Co10Pd5Ni (Pm, No. 6), -1% uniaxial strain along [001]; DFT (PBEsol); volume: 11.8 Å³/atom
ZnSnO3 (R32, No. 155), started as R3; DFT (PBEsol); volume: 11.4 Å³/atom
alpha-SnO (P4/nmm, No. 129), +0.5% biaxial strain in the (001) plane; DFT-LDA; volume: 16.8 Å³/atom; vs measured: unstrained SnO (P4/nmm): volume = 17.48 Å³/atom (diffraction)
MgPb2S2Se (Imm2, No. 44); MACE-MPA-0 (machine-learned potential); volume: 25.2 Å³/atom
WP (Fm-3m); PW91; volume: 15.4 Å³/atom; vs measured: WP (Pnma): volume = 14.39 Å³/atom (diffraction)
AlZrTaC3 (C2/m, No. 12); PW91; volume: 11.5 Å³/atom
GaBSb2 (P-4m2), at 4 GPa; MACE-MPA-0 (machine-learned potential); volume: 22.3 Å³/atom
Sn3As4 (P63/m); rev-vdW-DF2; volume: 33.8 Å³/atom